crystal & symmetry & case & functional & remark & result & observed \\
\hline
(110) Co1 Mn2 Sn1 surface & F-43m, No. 216 & slab thickness = 6.3 Å & HSE06 hybrid DFT & doubtful: it includes the strain energy of another functional's geometry & surface formation energy 0.6 J/m^2 & - \\
(11-20) ordered SrMg0.5Zn0.5 surface & R3m, No. 160 & slab thickness = 9.5 Å & SevenNet-0 (machine-learned potential) & - & surface formation energy 0.3 J/m^2 & - \\
Cd1 S1 Te2 Zn2 & I-4m2, No. 119 & - & r2SCAN+D3(BJ)-ATM & - & conduction-band effective mass 0.13 m_0 & - \\
NbWSSe3 & Pmn21 & P substituting for S, 1 in 4 & r2SCAN+D3(BJ) & - & density of states within about 0.4 eV of the Fermi energy 0.405 states/eV per atom & - \\
Cd1 Ge1 K2 O4 & I-4, No. 82 & - & r2SCAN meta-GGA & - & cell length a 5.928 angstrom; c 7.544 angstrom; theoretical density 4.099 g cm⁻³; mean nearest-neighbour (NN) spacing 2.060 angstrom; closest atom–atom distance 1.766 angstrom & - \\
L12 Au3Cu & - & - & SevenNet-0 (machine-learned potential) & - & volume per atom 17 Å³ per atom & volume = 15.76 Å³/atom (diffraction) \\
PbCdSnS3 & P3m1 & neutral Cd-on-Sn antisite, 24-atom cell & vdW-DF-C09 & - & calculated width of the largest electronic gap close to EF 0.205 eV; calculated energy separation between the highest filled and lowest empty states 0.205 eV & - \\
O5 Ru2 & C2/c, No. 15 & - & r2SCAN meta-GGA & - & cell length a 12.19 angstrom; b 4.675 angstrom; c 5.262 angstrom & - \\
magnesium aluminium oxide & Cmcm, No. 63 & point defect Cd_Mg, 1-in-6 replacement & SCAN+rVV10 & doubtful: it includes the strain energy of another functional's geometry & ΔE_sub 4.5 eV & - \\
Co4 Ni1 & C2/m, No. 12 & - & MEAM (force field) & without LO-TO splitting & ω_max(Γ) 308 1/cm & - \\
TiVRuSn & F-43m & (110) surface, 8.9 Å film & DFT-LDA & - & density of states within about 0.2 eV of the Fermi energy 1.026 states/eV per atom; DOS spin polarization near EF 20.04 %; maximum local spin moment 2.041 μ_B & - \\
Al1 C1 Ta2 & R3m, No. 160 & neutral point defect Ta_i, 28-atom supercell, referenced to the pure elements & DFT (PBEsol) & doubtful: the cell, or its vacuum, may be too small for this result & defect formation enthalpy ΔHf 3.2 eV & - \\
(001) Co1 Y3 surface & Pnma, No. 62 & slab thickness = 9.3 Å & r2SCAN meta-GGA & - & density of states within about 0.2 eV of the Fermi energy 1.241 states/eV per atom & - \\
Al1 Cu2 Pt1 Sc4 & R-3m, No. 166 & - & DFT (PBEsol) & - & lowest optical phonon frequency at Γ (imaginary shown as negative) 60.97 1/cm & - \\
Ag1 Ga1 Hg2 Se4 & I-42m, No. 121 & neutral point defect Ga_i, supercell size: 32 atoms & r2SCAN meta-GGA & - & displacement d_max of the most displaced host atom 1.304 angstrom & - \\
Lu3 Ni2 Ru4 Y3 & I4/mmm, No. 139 & - & DFT (PBEsol) & - & vL (polycrystal) 4.375 km/s; aggregate shear-wave velocity VS 2.315 km/s; Debye temperature (elastic) 293.1 K & - \\
Ir2Ni & Pnma & (001) surface, 7.9 Å film & HISS & - & work function Φ 5.1 eV & - \\
S1 Se1 W1 & Pm, No. 6 & two-dimensional (2D) nanosheet, 1-layer & TASK & - & conduction-band effective mass 0.32 m_0 & - \\
SrNbNO2 & I4cm & (100) surface, 11.1 Å film & HLE17 & - & ionisation energy 6.3 eV & - \\
Sc1 Zr8 & I4/mmm, No. 139 & - & DFT (PBEsol) & - & bulk modulus B 90 GPa & - \\
Ag4 Hg2 O1 S1 Sn2 Te6 & Cm, No. 8 & - & SevenNet-0 (machine-learned potential) & - & bulk modulus B 19 GPa & - \\
diyttrium triselenide & Fddd, No. 70 & - & DFT (PBEsol) & - & formation energy -1.9 eV per atom & - \\
Mo1 Ti2 Zn2 Zr1 & Cmmm, No. 65 & - & N12 & - & density of states within about 0.4 eV of the Fermi energy 0.846 states/eV per atom; ΔH_mix relative to Ti3MoZn2 (Cmmm) and Zr3MoZn2 (Cmmm) 35.82 meV atom⁻¹ & - \\
stannite copper cadmium tin selenide & I-42m, No. 121 & point defect Ni_Sn, 1-in-4 replacement & HSE06 hybrid DFT & doubtful: it includes the strain energy of another functional's geometry & ΔE_sub 1.6 eV & - \\